formula & symmetry & system & method & remark & result & expt. \\
\hline
C2H7N3O2 & P-1 & - & r2SCAN+D4 & - & computed Eg^dir 4.068 eV & - \\
tetragonal NbRu₅C₄ & #123 & - & PET-OMat-S (machine-learned potential) & - & formation enthalpy 0.7 eV atom⁻¹ & - \\
tetragonal V₂NbCo₃ & #123 & - & HSEsol & doubtful: it relaxed to a cell whose proportions differ from the given one's by over 8% & bulk modulus B0 203 GPa & - \\
Y8AlSb3Te4 & R-3m & - & DFT-PBEsol & - & volume per atom 28 Å³ per atom & - \\
monoclinic CdPb₄Se₃Te₂ & #8 & on the lattice of CdHg4Se3Te2 & HISS & - & computed Eg^dir 1.439 eV & - \\
hexagonal AlAuB₄ & #191 & at 9 GPa & MN12-L & - & computed E_gap 0.0 eV & - \\
Nb5Ir & C2/m & - & DFT-HSE06 & - & formation enthalpy -0.3 eV atom⁻¹ & - \\
rhombohedral MnCo₄Te₆ & #148 & -1% biaxial strain in the (0001) plane & DFT-PBEsol & not the ground state & mean density of states in a window of roughly ±0.4 eV centred on EF 0.819 states/eV per atom; spin polarisation of the electronic states near the Fermi level -10.59 %; largest single-site spin moment (m_max) 2.752 μB; strain energy per atom 1.723 meV atom⁻¹; mean in-plane normal stress in the tension-positive convention -1.505 GPa & - \\
CsRbCdFeH6 & P3m1 & - & DFT-r2SCAN & - & c33 138.2 GPa; c44 6.79 GPa; νH 0.264; isotropic aggregate VP 3.258 km s⁻¹; transverse sound velocity vt of the polycrystalline aggregate 1.846 km s⁻¹; elastic Debye temperature θD 240.9 K & - \\
monoclinic C₄H₂N₂O₄ & #14 & at 1.5 GPa & HSE06+D3(BJ) & - & computed E_gap 3.7 eV & - \\
tetragonal TiNb₂Si₂ & #127 & -2.25% biaxial strain in the (001) plane & PBEsol+DMFT & - & largest local d moment surviving at long times in the paramagnet 0.049 μB; maximum equal-time d-shell moment 1.714 μB; mass enhancement factor 1.108 & - \\
Mn2Fe3Ga4 & P-3m1 & at 12 GPa & vdW-DF-cx & - & computed E_gap 0.0 eV & - \\
monoclinic Ti₈Co₆PdPt & #10 & - & DFT-r2SCAN & - & isotropic aggregate VP 5.800 km s⁻¹; transverse sound velocity vt of the polycrystalline aggregate 3.044 km s⁻¹; elastic Debye temperature θD 420.3 K & - \\
trigonal Hg₆S₅Se & #157 & - & Stillinger-Weber (force field) & - & bulk modulus B0 65 GPa & - \\
monoclinic PbTiAs₂O₈ & #12 & - & DFT (LDA) & - & harmonic average of the effective mass of holes over crystal directions 0.870 mₑ; median optical excitation energy 6.466 eV & - \\
rhombohedral Pb₃Si₂O₇ & #167 & - & SevenNet-0 (machine-learned potential) & - & volume per atom 17 Å³ per atom & volume = 15.90 Å³/atom (diffraction) \\
tetragonal SnS₂ & #137 & - & B3PW91 & - & computed Eg^dir 2.063 eV & SnS2 (CdI2 type, P-3m1): smallest direct gap = 2.88 eV (single crystal, forbidden direct transitions, optical absorption) \\
ScCrO4 & I41/amd & started as I41/amd & DFT (LDA) & doubtful: it includes the strain energy of another functional's geometry & formation enthalpy -2.8 eV atom⁻¹ & - \\
gamma-TiCu & - & - & MACE-MPA-0 (machine-learned potential) & - & volume per atom 14 Å³ per atom & volume = 14.22 Å³/atom (diffraction) \\
rhombohedral FeB₂ & #166 & - & rMS-RPBEl & - & volume per atom 8 Å³ per atom & FeB2 (P6/mmm): volume = 8.12 Å³/atom (diffraction) \\
tetragonal ScNiNSe & #123 & - & r2SCAN-L & doubtful: a missing or small moment may come from starting with too little spin, or none & computed E_gap 0.0 eV & - \\
SrAg3Al2 & P6/mmm & -3% uniaxial strain along [0001] & DFT-PBEsol & doubtful & strain energy per atom 5.068 meV atom⁻¹ & - \\
anhydrous copper nitroprusside (FeCuC₅N₆O) & - & +1.6% biaxial strain in the (110) plane, other dimensions held & MS1 & - & largest single-site spin moment (m_max) 0.750 μB & - \\
Ag3Cu5 & Cm & - & DFT-r2SCAN & - & mean distance between the copper site and the 12 closest atoms 2.661 Å & - \\
tetragonal Sc₄CGa₂ & #139 & - & DFT-r2SCAN & - & formation enthalpy -0.6 eV atom⁻¹ & - \\
Mg2Ge2P3As & Pm & -3% uniaxial strain along [001], other dimensions held & mBEEF & - & computed E_gap 0.0 eV & - \\
Rh4Fe & R-3m & - & PET-OMat-S (machine-learned potential) & - & bulk modulus B0 174 GPa & - \\
orthorhombic CsMg₃CdAs₃ & #25 & - & DFT-r2SCAN & - & conduction-band effective mass 0.36 mₑ & - \\
rhombohedral HfZn₃Ga₃ & #166 & -1.5% biaxial strain in the (0001) plane & DFT-r2SCAN & - & volume per atom 17 Å³ per atom & - \\
hexagonal V₃CdN₂ & #194 & - & DFT-HSE06 & - & computed E_gap 0.0 eV & - \\
orthorhombic PdSn₃P₄ & #38 & - & DFT-HSE06 & doubtful: it includes the strain energy of another functional's geometry & energy relative to the I4̄2m ordering 63.52 meV atom⁻¹ & - \\
monoclinic HfZr₃Ni₂Ge₂Si₂ & #8 & -1.5% biaxial strain in the (010) plane & DFT (LDA) & - & computed E_gap 0.0 eV & - \\